Computed values

La2PdAuO6 in R-3; GGA-PBEsol; volume per atom: 13.2 Å³/atom
Y₂IrPd₃ in R3̄m; r²SCAN; volume per atom: 18.4 Å³/atom
LaCrCl2F4 in I4/mmm, +1% biaxial strain in the (001) plane; r2SCAN+rVV10; volume per atom: 23.2 Å³/atom
UTi2 in Fd-3m; LDA; volume per atom: 17.1 Å³/atom
ZrMn2Cu3 in P4/mmm; GGA-PBEsol; volume per atom: 13.7 Å³/atom
Sc₂Cd in I4/mmm; r²SCAN; volume per atom: 23.0 Å³/atom
Rb₂MgCaF₆ in Fm3̄m; TPSSh; volume per atom: 15.6 Å³/atom
ordered In₀.₈Ga₀.₂N in I4̄; PET-OMat-S+D3(BJ) (machine-learned potential); volume per atom: 14.8 Å³/atom
BiI2 in C2/m; rev-vdW-DF2; volume per atom: 41.1 Å³/atom
Gd₂HgPtAl₈Ge₄ in C2/m; r²SCAN; volume per atom: 20.1 Å³/atom
ferberite (FeWO4) in P2/c; GGA-PBEsol; volume per atom: 10.8 Å³/atom [measured: volume 11.66 Å³/atom (diffraction)]
NaCuHgSiS4 in I-4; r²SCAN; volume per atom: 21.5 Å³/atom
MgHf₂C in R3m; r²SCAN; volume per atom: 18.2 Å³/atom
ordered PbGe₀.₄Sn₀.₆ in Imm2; PET-MAD-S 1.6 (machine-learned potential); volume per atom: 35.8 Å³/atom
Sc₆SnTe₄S in C2/m; r2SCAN+rVV10; volume per atom: 23.9 Å³/atom
CF₂OS in P2₁/c, biaxially strained by -0.75% in the (010) plane; HSE06+D3; volume per atom: 16.2 Å³/atom
Ta₂TiSiC₄ in P3m1; N12; volume per atom: 12.4 Å³/atom
Zr2TiS4Se2 in P3m1; r2SCAN+D3(BJ); volume per atom: 22.4 Å³/atom
HfZrB in P2₁/m, P21/m configuration, 64% heteroatomic pairs; PET-OMAD-S (machine-learned potential); volume per atom: 16.2 Å³/atom
MnFeGeO4 in Imma; PBE+U; volume per atom: 11.6 Å³/atom
RbFeCl₃ in Pm3̄m, uniaxial strain ∥ [001]: -0.75%; PET-OMat-S (machine-learned potential); volume per atom: 25.0 Å³/atom
LaY₂ScP₄ in Imma, biaxially strained by -1.5% in the (001) plane; PET-OMAD-S (machine-learned potential); volume per atom: 22.0 Å³/atom
double perovskite Sr₂CoNbO₆ in Fm3̄m; HSE; volume per atom: 11.6 Å³/atom
ordered Sn₀.₅Si₀.₅O₂ in P312, P312 configuration, 88% heteroatomic pairs; MACE-MPA-0+D3(BJ) (machine-learned potential); volume per atom: 19.1 Å³/atom